First-principles data

compound & space group & case & measured & functional & remark & result \\
\hline
BiSbSe3 & - & 2D slab, +2.25% biaxial strain in its plane & - & r2SCAN+D4 & - & hole mass (harmonic mean over directions) 0.924 m_e; energy relative to the unstrained cell 8.081 meV/atom; mean in-plane stress, positive in tension 1.989 N/m \\
rhombohedral K4ZnP2 & R-3m & - & highest zone-centre phonon = 415 cm⁻¹ (powder, far-infrared absorption) & PBEsol & without LO-TO splitting & highest zone-center phonon frequency 414 cm-1 \\
orthorhombic KNbO3 & - & -2.25% biaxial strain in the (100) plane & - & PBEsol & - & computed smallest direct gap 2.332 eV \\
tetragonal ordered Hf0.5Ti0.5Se2 & I41/amd & - & - & PBEsol & - & density 5.979 g/cm³; mean distance to the nearest neighbour 2.387 Å; lattice constant a 8.812 Å; lattice constant c 7.757 Å; mean distance from the Se site to its first shell of neighbours 2.327 Å \\
monoclinic ordered Zn0.5Cd0.5SiO3 & Cm & +1.5% biaxial strain in the (010) plane, other dimensions held & - & PBE+D3 & - & mean electron effective mass 0.29 m_e \\
zinc-blende SiC & - & - & volume = 10.35 Å³/atom (diffraction) & LDA & - & volume 10.3 Å³/atom \\
trigonal Ge2SbAuTe5 & P3m1 & +2% biaxial strain in the (0001) plane, other dimensions held & - & PBEsol & - & density of states within about 0.2 eV of the Fermi level 0.661 states/eV per atom \\
gray As & R-3m & - & - & PBE & - & highest zone-centre vibration of the computed cell 244.8 cm⁻¹ \\
orthorhombic ordered Cd0.4Hg0.4Zn0.2Te & Imm2 & - & - & SCAN & doubtful: the gap is so narrow that the bands may be inverted & hole mass (harmonic mean over directions) 0.055 m_e \\
tetragonal SrAsNO2 & I4/mcm & on the lattice of SrSbNO2 & - & PBEsol & - & mean distance to the nearest neighbour 2.165 Å; mean distance from the As site to its 6 nearest neighbours 2.014 Å \\
SiGe & P63/mmc & - & - & MACE-MPA-0 (machine-learned potential) & - & shear modulus (Hill average) 21.51 GPa; Young's modulus (Hill average) 59.00 GPa; energy relative to the P3m1 structure 331.6 meV/atom \\
tetragonal ordered Cd0.5Hg0.5S & P-4m2 & +6.75% shear strain between [110] and [001] & - & r2SCAN & - & energy relative to the unstrained cell 8.797 meV/atom; shear stress 1.635 GPa \\
cubic AgMg & Pm-3m & - & - & LDA & without LO-TO splitting & highest zone-center phonon frequency 216 cm-1 \\
rhombohedral ordered Cd3As1.5P0.5 & R-3m & - & - & PBE & doubtful: it includes the strain energy of another functional's geometry & formation energy 0.10 eV/atom \\
monoclinic ordered Al0.5Ga0.5As & Cm & Cm order with 56% unlike pairs & - & PBE & doubtful: it includes the strain energy of another functional's geometry & formation energy -0.40 eV/atom \\
trigonal GaAl2Sb3 & P3m1 & +0.8% biaxial strain in the (10-10) plane & - & PBEsol & - & energy relative to the unstrained cell 1.173 meV/atom; mean in-plane stress, positive in tension 0.833 GPa \\
trigonal RuCoNiAl6 & P-3m1 & P-3m1 order with 33% unlike pairs & - & PET-OMat-S (machine-learned potential) & - & volume 15.7 Å³/atom \\
emplectite (CuBiS2) & - & +3% uniaxial strain along [100] & - & PBE & doubtful: the k-points may have missed a band edge, or a crossing of bands & mean electron effective mass 0.46 m_e \\
L12 PtCu3 & - & - & - & PET-OMat-S (machine-learned potential) & - & lowest optical phonon at the zone centre (negative if imaginary) 139.2 cm⁻¹ \\
Mo3ReS8 & Pmm2 & +2% biaxial strain in the (010) plane & - & PBE+D3(BJ) & - & lattice constant a 3.196 Å; lattice constant b 11.94 Å; lattice constant c 5.559 Å; density 5.717 g/cm³; mean distance to the nearest neighbour 2.400 Å; shortest distance from Mo to its first shell of neighbours 2.401 Å \\
orthorhombic TaAg & Cmmm & on the lattice of WAg & - & PBE & - & density of states within about 0.2 eV of the Fermi level 0.673 states/eV per atom; mean Fermi velocity 5.860 10⁵ m/s \\
rhombohedral CdPbS2 & R3m & on the lattice of CdHgS2 & - & PBEsol+D3 & - & computed band gap 0.64 eV \\
trigonal RbNaCO3 & P3m1 & -0.5% uniaxial strain along [0001] & - & revPBE+D3(BJ) & - & computed smallest direct gap 3.312 eV \\
cubic Ca2AuN & Fm-3m & - & - & LAK & - & mean electron effective mass 0.19 m_e \\
Hf2WSiC4 & P3m1 & at 6 GPa & - & r2SCAN & - & density of states within about 0.2 eV of the Fermi level 0.362 states/eV per atom \\
orthorhombic Ag5PS4I2 & Amm2 & - & - & PET-OMat-S (machine-learned potential) & - & volume 24.9 Å³/atom \\
hexagonal Sr2TlAsI2 & P-6m2 & +2.25% biaxial strain in the (0001) plane & - & HSE06 & - & computed smallest direct gap 1.219 eV \\
Cu6SbAsS8 & Pm & +1.2% biaxial strain in the (100) plane & - & PBE & - & longest distance from Cu to its first shell of neighbours 2.352 Å; strain normal to the (100) plane -0.704 % \\
rhombohedral Mn3SnP & R-3m & - & - & PBE & - & formation energy 0.03 eV/atom \\
TaPb2CGe2 & P3m1 & - & - & PBEsol & - & volume 22.3 Å³/atom \\
trigonal ordered Ti1.5Zr0.5NbN3 & P3m1 & at 4 GPa & - & PBE & - & volume 10.3 Å³/atom \\
cubic ZnO & F-43m & +1% biaxial strain in the (111) plane & unstrained ZnO (P63mc): highest zone-centre phonon = 551.7 cm⁻¹ (single crystal, 10 K, inelastic neutron scattering) & RPBE & without LO-TO splitting & highest zone-center phonon frequency 336 cm-1 \\